Simulation summary

rev-vdW-DF2 predicts that MoWVReTe8 (Cm) has a ΔH_f of -0.16 eV/atom.
MACE-MPA-0 (machine-learned potential) predicts that monoclinic Ca3Bi3As2PSe3 (Cm) has a ΔH_f of -0.85 eV/atom.
DFT (r2SCAN) predicts that hexagonal Mg3Y3Au2Ga (P-62m) has a ΔH_f of -0.67 eV/atom.
PET-MAD-S 1.6 (machine-learned potential) gives tetragonal Ag6Al (I4/mmm) a ΔH_f of -0.01 eV/atom.
DFT (r2SCAN) gives orthorhombic Ti3InO (Cmcm) a ΔH_f of -1.29 eV/atom.
DFT-PBEsol gives orthorhombic Au2Ag3 (Fdd2) a ΔH_f of 0.00 eV/atom.
DFT (r2SCAN) predicts that triclinic Pd4Ge4Se3S (P1) has a ΔH_f of -0.45 eV/atom.
When Ni3Ge (Pm-3m) is measured, the formation enthalpy is -117 kJ/mol. SCAN+rVV10 predicts that tetragonal Ni3Ge (I4/mmm) (remark: doubtful: it includes the strain energy of another functional's geometry) has a ΔH_f of -0.27 eV/atom.
BLYP predicts that monoclinic TaCrMo4C4 (P2/m) (remark: doubtful: it includes the strain energy of another functional's geometry) has a ΔH_f of -0.13 eV/atom.
hybrid DFT (HSE06) gives tetragonal Ba3Ta2O7 (I4/mmm) a ΔH_f of -2.88 eV/atom.
DFT (r2SCAN) predicts that tetragonal ScMnRuSi2 (I-4m2) has a ΔH_f of -0.76 eV/atom.
In the lab, SrZrO3 (orthorhombic perovskite, Pnma) shows a formation enthalpy of -1768 kJ/mol (powder, 298.15 K, emf third-law analysis combined with binary oxide data). BLYP predicts that SrZrO3 (Pmc21) has a ΔH_f of -3.56 eV/atom.
DFT-PBEsol gives orthorhombic Co2Ni2PdSi10 (Imm2) a ΔH_f of -0.49 eV/atom.
DFT-PBEsol predicts that monoclinic La2TaNbO8 (C2) has a ΔH_f of -3.30 eV/atom.
DFT (r2SCAN) gives monoclinic Co2Ni8Zn (C2/m) a ΔH_f of -0.04 eV/atom.
DFT (r2SCAN) gives Sr4RhAg (C2/c) a ΔH_f of -0.21 eV/atom.